Computed values

Compound, Symmetry, Case, Theory, Remark, Result, measured
KLiTe2, #194, at 1.5 GPa, PW91, -, computed band gap 0.00 eV, -
Sc3Mn2Cu4Si6, #71, -, PBE, -, atomic volume 14.8 Å3/atom, -
FeNbO4, #65, -, PBEsol, not the ground state; doubtful, density of states N(E) averaged over approximately E_F ± 0.2 eV 0.283 states/eV per atom; spin polarization near the Fermi level -27.42 %; highest spin moment of any atom 3.887 μB, -
NbWAsP3, #8, -, revPBE, doubtful: it includes the strain energy of another functional's geometry, ΔE_f -0.42 eV per atom, -
CoZnO2, #156, "+1.5% biaxial strain in the (0001) plane, other dimensions held", PBE, not the ground state; doubtful, density of states N(E) averaged over approximately E_F ± 0.2 eV 0.336 states/eV per atom; spin polarization near the Fermi level -95.47 %, -
AsAlO3, #160, at 4.5 GPa, r2SCAN, -, conduction-band effective mass 0.68 m_0, -
K2AgCoF6, #225, -0.5% biaxial strain in the (001) plane, PBE, "doubtful: the cells may differ in a second way, such as a distortion that only some of them made, so their differences needn't come from the stated change", density of states N(E) averaged over approximately E_F ± 0.2 eV 0.680 states/eV per atom; spin polarization near the Fermi level -56.24 %; highest spin moment of any atom 2.637 μB; elastic strain energy -5.568 meV atom⁻¹; average in-plane stress (tensile positive) -0.406 GPa, -
Y3Al4N7, C2/m, -, mBJ, -, conduction-band effective mass 0.45 m_0, -
TiTaC2, #166, on the lattice of HfTaC2, PBEsol, -, mean nearest-neighbour distance 2.258 Å; average Ti-site bond length (6 nearest neighbors) 2.257 Å, -
Fe2Mn2PdNi, #8, on the lattice of Fe2Pt2PdNi, LDA, doubtful, net magnetic moment μ 1.83 μ_B/atom, -
MoRe3S4Te4, #160, +3% biaxial strain in the (0001) plane, PBE, -, density of states N(E) averaged over approximately E_F ± 0.4 eV 0.270 states/eV per atom; elastic strain energy 14.88 meV atom⁻¹; average in-plane stress (tensile positive) 3.453 GPa, -
VTaC2, #174, at 10 GPa, WC, "doubtful: the average over energy may be far from the value at the Fermi level itself, and can even change the other way", density of states N(E) averaged over approximately E_F ± 0.4 eV 0.453 states/eV per atom, -
PtNi3Ge4, #26, +4.5% uniaxial strain along [100], PBEsol, -, density of states N(E) averaged over approximately E_F ± 0.4 eV 0.306 states/eV per atom, -
Fe2Co2PtNi3, #25, -2.4% uniaxial strain along [100], PBE, -, lattice parameter a 3.542 Å; cell length b 3.670 Å; lattice parameter c 7.243 Å; ρ_calc 10.59 g cm⁻³; mean nearest-neighbour distance 2.497 Å; minimum first-shell coordination distance d_min of Pt 2.550 Å, -
C15 ZrFe2, #227, -0.75% uniaxial strain along [110], PBEsol, -, density of states N(E) averaged over approximately E_F ± 0.2 eV 0.864 states/eV per atom; spin polarization near the Fermi level -14.39 %; highest spin moment of any atom 1.736 μB; elastic strain energy 0.584 meV atom⁻¹; uniaxial stress (tension positive) -1.585 GPa, "unstrained ZrFe2 (Fd-3m): ordered moment = 2.11 μB (single crystal, for Fe, 4.2 K, polarized and unpolarized neutron diffraction)"
YAlBN3, #156, -, HSE06@PBE, -, computed minimum direct band gap 2.938 eV, -
InGa3S4, #156, -, PET-MAD-S 1.6+D3(BJ) (machine-learned potential), -, atomic volume 22.5 Å3/atom, -
InBAsSb, #160, at 1 GPa, PBE, -, computed band gap 0.00 eV, -
CdV2O6, Fm-3m, at 15 GPa, HSEsol, -, computed band gap 0.96 eV, -
Pb3Sn2ZnS6, #99, at 1.5 GPa, r2SCAN, -, atomic volume 24.2 Å3/atom, -
InN, -, -, PBE, without LO-TO splitting, highest Γ-point phonon frequency 539 cm⁻¹, "InN (F-43m): highest zone-centre phonon = 457 cm⁻¹ (film, Raman scattering)"
zinc-blende GaN, -, -, GW (G0W0@PBE), -, computed band gap 2.59 eV, "band gap = 3.3 eV (zincblende, 0 K, direct)"
tetragonal perovskite PbTiO3, -, "+2% biaxial strain in the (001) plane, other dimensions held", PBE0, -, computed minimum direct band gap 4.260 eV, -
MnFePd3Ni3, #115, -2.4% biaxial strain in the (100) plane, PBEsol, -, net magnetic moment μ 1.20 μ_B/atom, -